Computed values

crystal; symmetry; system; theory; remark; result; experiment
diamond-cubic germanium; Fd-3m; -; LDA; -; "shear modulus (VRH average) 49.76 GPa; Young's modulus (Voigt–Reuss–Hill average) 121.6 GPa; elastic constant C11 121.9 GPa; elastic constant C12 48.26 GPa; elastic constant C44 60.86 GPa; Poisson's ratio (Voigt–Reuss–Hill average) 0.222"; shear modulus 54.5 GPa (isotropic aggregate from single-crystal elastic data), Young's modulus 128 GPa, C11 128.53 GPa (single crystal, 293 K, high purity), C12 48.3 GPa (diamond, 300 K), C44 67 GPa (single crystal, 293 K, ultrasonic), Poisson's ratio 0.27 (298 K)
cinnabar cadmium telluride; -; using the HgTe cell parameters; PBEsol; -; "shear modulus (VRH average) 17.33 GPa; Young's modulus (Voigt–Reuss–Hill average) 44.21 GPa; elastic constant C11 49.38 GPa; elastic constant C12 14.72 GPa; elastic constant C13 28.01 GPa; elastic constant C33 65.86 GPa"; unstrained CdTe (F-43m): shear modulus 14.2 GPa, Young's modulus 38.4 GPa
NiAl; P4/mmm; using the AlCu cell parameters; SevenNet-l3i5 (machine-learned potential); doubtful: it relaxed to a cell whose proportions differ from the given one's by over 8%; "shear modulus (VRH average) 37.68 GPa; Young's modulus (Voigt–Reuss–Hill average) 100.8 GPa; elastic constant C11 184.3 GPa; elastic constant C12 60.78 GPa; elastic constant C13 79.59 GPa; elastic constant C33 129.1 GPa"; "NiAl (Pm-3m): shear modulus 70 GPa (single crystal, aggregate average of measured single-crystal constants); unstrained NiAl (Pm-3m): Young's modulus 195 GPa (single crystal, scanning acoustic microscopy and depth-sensing indentation)"
ScTaO4; Pc; -; SevenNet-0 (machine-learned potential); -; "shear modulus (VRH average) 77.06 GPa; Young's modulus (Voigt–Reuss–Hill average) 195.0 GPa; Poisson's ratio (Voigt–Reuss–Hill average) 0.266; speed of sound (longitudinal, polycrystalline) 5.804 km s⁻¹; isotropic aggregate VS 3.279 km s⁻¹; elastic-constant Debye temperature TD 485.4 K"; -
Ti5HfN6; P-31m; -; MACE-MPA-0 (machine-learned potential); -; "shear modulus (VRH average) 140.4 GPa; Young's modulus (Voigt–Reuss–Hill average) 359.2 GPa; elastic constant C11 488.5 GPa; elastic constant C12 145.1 GPa; elastic constant C13 156.9 GPa; elastic constant C33 543.5 GPa"; -
sodium bismuth sulfide; R-3m; at a pressure of 4.5 GPa; MACE-MPA-0 (machine-learned potential); -; "shear modulus (VRH average) 31.19 GPa; Young's modulus (Voigt–Reuss–Hill average) 79.71 GPa; elastic constant C11 108.6 GPa; elastic constant C12 38.43 GPa; elastic constant C13 41.17 GPa; elastic constant C33 82.92 GPa"; -
MoWS2Te2; P-6m2; -; LDA; doubtful; "shear modulus (VRH average) 42.27 GPa; Young's modulus (Voigt–Reuss–Hill average) 100.5 GPa; elastic constant C11 198.4 GPa; elastic constant C12 44.81 GPa; elastic constant C13 12.65 GPa; elastic constant C33 53.16 GPa"; -
ZrSSe; R3m; -; PBE; doubtful: differences from other cells or methods may come from unequal k-meshes, smearings or other settings; "shear modulus (VRH average) 24.15 GPa; Young's modulus (Voigt–Reuss–Hill average) 59.43 GPa; elastic constant C11 73.71 GPa; elastic constant C12 20.98 GPa; elastic constant C13 16.29 GPa; elastic constant C33 76.03 GPa"; -
ordered K0.4Na0.6I; I4/mmm; -; PET-MAD-S 1.6 (machine-learned potential); -; "shear modulus (VRH average) 8.84 GPa; Young's modulus (Voigt–Reuss–Hill average) 22.21 GPa; elastic constant C11 25.41 GPa; elastic constant C12 13.00 GPa; elastic constant C13 5.81 GPa; elastic constant C33 36.54 GPa"; -
Al2Ga2Bi2S9; Pbam; -; MACE-MPA-0 (machine-learned potential); -; "shear modulus (VRH average) 21.83 GPa; Young's modulus (Voigt–Reuss–Hill average) 52.89 GPa; Poisson's ratio (Voigt–Reuss–Hill average) 0.211; speed of sound (longitudinal, polycrystalline) 3.760 km s⁻¹; isotropic aggregate VS 2.275 km s⁻¹; elastic-constant Debye temperature TD 260.9 K"; -
ordered Ga0.5Al0.5As; Pmc21; -; PBEsol; -; "shear modulus (VRH average) 40.00 GPa; Young's modulus (Voigt–Reuss–Hill average) 101.0 GPa"; -
TiNbC; P3m1; -; SevenNet-l3i5 (machine-learned potential); -; "shear modulus (VRH average) 69.40 GPa; Young's modulus (Voigt–Reuss–Hill average) 177.0 GPa; elastic constant C11 245.5 GPa; elastic constant C12 62.08 GPa; elastic constant C13 77.64 GPa; elastic constant C33 257.9 GPa"; -